DFT results

Pt2Li [Fd-3m] | DFT-r2SCAN | volume 16.7 Å³ per atom; vs observed: volume 18.29 Å³/atom (diffraction)
ZrGa2Al3 [C2/c] | DFT-r2SCAN | volume 16.9 Å³ per atom
tetrafluoroammonium tetrafluoroborate [Pbcm] | r2SCAN+rVV10 | volume 11.6 Å³ per atom
La3AlGe3 [Imm2] | DFT-r2SCAN | volume 25.7 Å³ per atom
Mo4WV8 [Cm] | DFT-r2SCAN | volume 14.2 Å³ per atom
Cu2BaLiP2 [P-3m1] | DFT-r2SCAN | volume 17.6 Å³ per atom
K3PO3S [R3c] | DFT-r2SCAN | volume 20.3 Å³ per atom
C11b PdZr2 | DFT-r2SCAN | volume 20.0 Å³ per atom; vs observed: volume 19.87 Å³/atom (diffraction)
Y2P [R-3m] | r2SCAN+rVV10 | volume 27.5 Å³ per atom
Y5CS4 [I4/mmm] | DFT-r2SCAN | volume 20.4 Å³ per atom
SrPtSn4 [Cmcm] | DFT-r2SCAN | volume 25.9 Å³ per atom
Cd2Na2RbF7 [I4/mmm] | DFT-r2SCAN | volume 15.5 Å³ per atom